First-principles data

Crystal; Space group; Theory; Heat of formation [eV/atom]; measured
orthorhombic indium gallium aluminum antimonide (In3GaAl2Sb6); #25; DFT (r2SCAN); -0.2; -
hexagonal yttrium dicarbide; #191; DFT (PBEsol); 0.6; YC2 (I4/mmm): formation enthalpy -98.01 kJ/mol (High-temperature mass spectrometry of De Maria et al.)